First-principles data

When Sn2HfTiO6 (Amm2) is calculated with LDA+U, the calculated band gap is 1.98 eV.

When a two-dimensional structure of stannic sulfide is calculated with HSEsol, the calculated band gap is 2.36 eV.

When hexagonal HfRhGe (No. 189) (+3% biaxial strain in (10-10), no Poisson relaxation) is calculated with r2SCAN meta-GGA, the calculated band gap is 0.00 eV.

We ran HSE06@PBE on ilmenite sodium metaantimonate (No. 148) ((0001) biaxial strain, ε = +2.4%) and found that its calculated band gap is 3.78 eV. Experiment gives unstrained NaSbO3 (ilmenite, R-3) a band gap of 3.6 eV.

When rocksalt calcium monoselenide (No. 225) is calculated with r2SCAN meta-GGA, the calculated band gap is 2.54 eV. Experiment gives CaSe (Fm-3m) a band gap of 3.85 eV.

We ran HSE06@PBE on trigonal In2AlAs3 (No. 156) and found that its calculated band gap is 0.83 eV.

When monoclinic Li2TaNbO6 (No. 12) is calculated with vdW-DF, the calculated band gap is 3.65 eV.

When half-Heusler TiPtGe (F-43m) is calculated with GW (G0W0 from PBE), the calculated band gap is 1.23 eV.